We ran PBEsol on the (001) rock salt RbCl surface (13.1-Å-thick slab) and found that its calculated band-gap energy is 4.80 eV. In the lab, bulk RbCl (rock salt, Fm-3m) shows a band gap of 8.5 eV (mostly low-temperature values).
We ran r2SCAN+rVV10 on a 2D slab of GeSb₂SeTe₃ (space group R3m) (layer count 1) and found that its calculated minimum vertical band gap is 0.498 eV.
We ran PBEsol on the (11-20) surface of In2AlSb3 (space group P3m1) (9.1 Å film) and found that its electron affinity is 3.96 eV.
We ran PBE+D3(BJ) on a 2D slab of PtS₂ (space group P3̄m1) (4 layers thick) and found that its calculated band-gap energy is 0.38 eV. In the lab, PtS2 (1T layered, P-3m1) shows a band gap of 1.03 eV (few layers, film, 3.8 nm, 77 K, STS).